DFT results

formula & space group & system & theory & remark & result & experiment \\
\hline
Ca$_3$Zr$_2$O$_7$ & I4/mmm & - & SevenNet-l3i5 (machine-learned potential) & - & formation energy -3.04 eV per atom & - \\
AlB3As4 & P-43m & - & DFT (PBEsol) & without LO-TO splitting & highest phonon wavenumber at q = 0 (without LO–TO splitting) 633 cm⁻¹ & - \\
TiTaSi2 & P-6m2 & - & PET-OMAD-S (machine-learned potential) & - & mean atomic volume 15.1 Å^3/atom & - \\
MoFeB2 & I41md & - & SevenNet-0 (machine-learned potential) & - & bulk modulus 251 GPa & - \\
ordered PdGe$_{0.25}$Si$_{0.75}$ & Pm & -1% biaxial strain in the (010) plane & DFT (r2SCAN) & - & average DOS within approximately ±0.2 eV of the Fermi level 0.227 states/eV per atom; E$_{strain}$ 1.826 meV/atom; mean biaxial stress (tension positive) -1.938 GPa & - \\
HfTiVN$_3$ & C2/c & - & DFT (PBE) & - & mass per unit volume 8.691 g/cm^3; mean nearest-neighbour (NN) spacing 2.113 angstrom; cell length a 5.292 angstrom; b lattice parameter 9.213 angstrom; unit-cell parameter c 5.295 angstrom; cell angle beta (conventional cell) 109.0 degrees & - \\
Hf2TiCrN4 & P2/m & +1.5% biaxial strain in the (100) plane & DFT (PBE) & - & mean atomic volume 10.7 Å^3/atom & - \\
TaWMo$_2$P$_4$ & Cm & -1% biaxial strain in the (100) plane & DFT (PBE) & - & cell length a 8.647 angstrom; b lattice parameter 3.224 angstrom; unit-cell parameter c 8.511 angstrom; mass per unit volume 9.613 g/cm^3; mean nearest-neighbour (NN) spacing 2.446 angstrom; minimum first-shell coordination distance d$_{min}$ of Mo 2.433 angstrom & - \\
GdAgSiO4 & Pnma & - & PBE+U & - & formation energy -2.88 eV per atom & - \\
SnSiO4 & P21/c & at 2 GPa & DFT (PBEsol) & - & frequency of the lowest Γ-point optical mode (negative values denote imaginary frequencies) 137.7 cm⁻¹; orientationally averaged electronic relative permittivity ε$_r$,∞ 4.042; zero-frequency electronic refractive index (directional average) 2.010 & - \\
hexagonal zinc sulfide & - & -1.2% uniaxial strain along [11-20] & PET-OMAD-S (machine-learned potential) & - & E$_{strain}$ 0.840 meV/atom; uniaxial stress (tension positive) -1.179 GPa & - \\
WSeS (tungsten sulfoselenide) & P$\bar{6}$m2 & - & PBE0@PBE & - & calculated band gap E$_g$ 1.62 eV & WSeS (P3m1): optical gap = 1.9 eV (film, 1 layer, 0 K, photoluminescence) \\
MnAl$_4$O$_7$ & C2/c & - & PBE+U & - & max. atomic spin moment m$_s$ 4.640 Bohr magnetons & - \\
ordered Si$_{1.5}$Ge$_{0.5}$C & C222$_1$ & - & DFT (PBE) & - & cell length a 4.828 angstrom; b lattice parameter 14.14 angstrom; unit-cell parameter c 4.789 angstrom; mass per unit volume 3.675 g/cm^3; mean nearest-neighbour (NN) spacing 2.008 angstrom & - \\
InSe (indium monoselenide) & - & 2D slab, +2% biaxial strain in its plane & DFT-LDA & - & conduction band minimum below the vacuum level 4.72 eV & - \\
orthorhombic cobalt diselenide & Pnnm & - & DFT (r2SCAN) & - & calculated band gap E$_g$ 0.00 eV & CoSe2 (pyrite, Pa-3): band gap = 0 eV (a metal, no gap) \\